Simulation summary

r2SCAN+rVV10 gives cubic Dy2O3 a volume of 14.8 Å³ per atom. Measurements on it find a volume of 15.01 Å³/atom (diffraction).

hybrid DFT (HSE06) predicts that chalcopyrite BeSnP2 has a volume of 19.7 Å³ per atom.

r2SCAN+rVV10 gives PdAg2S (Cmcm) a volume of 17.0 Å³ per atom.

DFT (r2SCAN) gives Mg6SiO8 (No. 225) a volume of 9.6 Å³ per atom.